According to DFT-r2SCAN, Ba2YTaO6 (space group I4/m) has a r2SCAN electronic dielectric constant of 4.26. According to DFT-r2SCAN, tetragonal HgAg2I4 (space group P-42m) has a r2SCAN electronic dielectric constant of 5.20. At the DFT-r2SCAN level, LiCd2InTe4 (space group I-42m) shows a r2SCAN electronic dielectric constant of 6.92. At the DFT-r2SCAN level, PbCl2-type BaBrCl (space group Pnma) shows a r2SCAN electronic dielectric constant of 3.28. At the DFT-r2SCAN level, tetragonal Sr2H2IBr (space group P4/nmm) shows a r2SCAN electronic dielectric constant of 3.89. According to DFT-r2SCAN, cubic Al5CuSe8 (space group F-43m) has a r2SCAN electronic dielectric constant of 7.40. According to DFT-r2SCAN, orthorhombic Pb2CaCl6 (space group Immm) has a r2SCAN electronic dielectric constant of 3.89. At the DFT-r2SCAN level, cubic TlRb3F4 (space group Pm-3m) shows a r2SCAN electronic dielectric constant of 2.48. According to DFT-r2SCAN, tetragonal In2MgSe4 (space group I-4) has a r2SCAN electronic dielectric constant of 5.98. At the DFT-r2SCAN level, trigonal Ti2ZrS6 (space group P-31m) shows a r2SCAN electronic dielectric constant of 11.27. At the DFT-r2SCAN level, monoclinic VMg2N3 (space group Cc) shows a r2SCAN electronic dielectric constant of 6.21. At the DFT-r2SCAN level, Li2BaSiS4 (space group I-42m) shows a r2SCAN electronic dielectric constant of 4.27. According to DFT-r2SCAN, rhombohedral TaGaMg2O6 (space group R3) has a r2SCAN electronic dielectric constant of 3.77. At the DFT-r2SCAN level, hexagonal ScBaRbH6 (space group P-6) shows a r2SCAN electronic dielectric constant of 4.43. At the DFT-r2SCAN level, rhombohedral ScAu3Cl6 (space group R-3) shows a r2SCAN electronic dielectric constant of 4.72. At the DFT-r2SCAN level, orthorhombic SnS (space group Pnma) shows a r2SCAN electronic dielectric constant of 14.49. When it is measured, the electronic permittivity is 14 (single crystal, along c, 300 K, oscillator fit to polarised far-infrared reflectivity). At the DFT-r2SCAN level, Ga3AsSe2 (space group P3m1) shows a r2SCAN electronic dielectric constant of 8.10. According to DFT-r2SCAN, rhombohedral PbSrS2 (space group R-3m) has a r2SCAN electronic dielectric constant of 6.53. According to DFT-r2SCAN, hexagonal AcYBr6 (space group P-6) has a r2SCAN electronic dielectric constant of 4.02. At the DFT-r2SCAN level, hexagonal MgSe (space group P6_3/mmc) shows a r2SCAN electronic dielectric constant of 4.64. As measured, MgSe (rock-salt, Fm-3m) has an electronic permittivity of 5.95. At the DFT-r2SCAN level, trigonal SnInSbO6 (space group P312) shows a r2SCAN electronic dielectric constant of 4.05. At the DFT-r2SCAN level, tetragonal TaLaF8 (space group P-42m) shows a r2SCAN electronic dielectric constant of 2.76. At the DFT-r2SCAN level, orthorhombic TlSCN (space group Pbcm) shows a r2SCAN electronic dielectric constant of 4.43. At the DFT-r2SCAN level, monoclinic Zn2NH2F3 (space group P2_1/m) shows a r2SCAN electronic dielectric constant of 2.48.